GGA-PBEsol gives TiSiC2 [P-4m2] a compression modulus of 190 GPa.
GGA-PBEsol gives ordered MgAgSb0.75As0.25 [No. 215] a V/N of 21.9 Å³/atom.
GGA-PBEsol predicts that rock-salt BaSe [Fm-3m] (at 4 GPa) has a cell parameter a of 6.379 angstrom, a theoretical density of 5.534 g cm⁻³, a mean nearest-neighbour distance of 3.190 angstrom, a shortest Se–neighbor distance in the first coordination shell of 3.190 angstrom, a maximum distance from Se to its first-shell neighbors of 3.190 angstrom and a change in cell volume of -7.922 %. In experiments on BaSe (B1, Fm-3m) at ambient pressure, the density is 5.02 g/cm³. In experiments on BaSe (rock-salt, Fm-3m) at ambient pressure, a = 6.62 Å.
r²SCAN predicts that Al2GaP3 [No. 119] has a V/N of 20.4 Å³/atom.
GGA-PBEsol predicts that tetragonal perovskite O3PbTi (external pressure of 4 GPa) has a cell parameter a of 3.876 angstrom, a mean nearest-neighbour distance of 2.013 angstrom, a shortest Pb–neighbor distance in the first coordination shell of 2.544 angstrom and a maximum distance from Pb to its first-shell neighbors of 2.757 angstrom. When O3PbTi (P4mm) at ambient pressure is measured, a = 3.896 Å (perovskite cell, c/a 1.063).
SCAN predicts that cubic F2Sr (external pressure of 5 GPa) (remark: doubtful) has a harmonic mean of the directional hole effective masses of 2.138 m_e.
AM05 predicts that LiN3 [No. 166] has a V/N of 11.4 Å³/atom.
PET-OMAD-S (machine-learned potential) predicts that LiMgRhSn [No. 216] has a V/N of 15.9 Å³/atom.
GGA-PBE predicts that ε-H2Zr has a compression modulus of 133 GPa. Experimentally, it has a bulk modulus of 125 GPa.
GGA-PBE gives GaIn2P3 [No. 119] (keeping the In2AlP3 lattice) a harmonic mean of the directional hole effective masses of 0.134 m_e.
PBEsol on HSE06 bands + SOC gives zinc-blende AlP [No. 216] (+1% strain applied along the [111] axis) a direction-averaged μe at 300 K of 505.9 cm² V⁻¹ s⁻¹, an electron mobility parallel to the applied stress at 300 K of 547.1 cm² V⁻¹ s⁻¹, an average electron mobility perpendicular to the stress at 300 K of 485.3 cm² V⁻¹ s⁻¹, a Tr(μh)/3 at T = 300 K of 119.7 cm² V⁻¹ s⁻¹, a μh along the stress axis at 300 K of 48.38 cm² V⁻¹ s⁻¹ and an average hole mobility perpendicular to the stress at 300 K of 155.3 cm² V⁻¹ s⁻¹. Measurements on unstrained AlP (F-43m) find an electron mobility of 80 cm²/(V s) (295 K, Hall mobility).
r²SCAN gives NaCl-type SSc (external pressure of 4 GPa) a V/N of 17.1 Å³/atom. Experiment gives SSc (Fm-3m) at ambient pressure a volume of 17.23 Å³/atom (diffraction).
GGA-PBEsol predicts that Al2O4Zn spinel [No. 227] has a cell parameter a of 8.098 angstrom, a theoretical density of 4.586 g cm⁻³, a mean nearest-neighbour distance of 1.923 angstrom, a shortest O–neighbor distance in the first coordination shell of 1.918 angstrom and a maximum distance from O to its first-shell neighbors of 1.949 angstrom. When it is measured, a = 8.085 Å (gahnite, spinel, 299 K, X-ray diffraction) and the density is 4.58 g/cm³ (spinel, specific gravity).
rigid-ion Morse (force field) gives layered perovskite O4Sr2Ti (-1% strain applied along the [001] axis) a ΔE vs. the undeformed cell of 0.649 meV atom⁻¹ and a uniaxial normal stress (compression negative) of -1.513 GPa.
PET-MAD-S 1.6 (machine-learned potential) gives GaAl2NSb2 [Cm] a softest optical mode frequency at q = 0 (negative if unstable) of 71.91 1/cm.
HSE06@PBE predicts that ordered In0.25Al0.75P [No. 215] has a calculated minimum direct energy gap of 2.404 eV.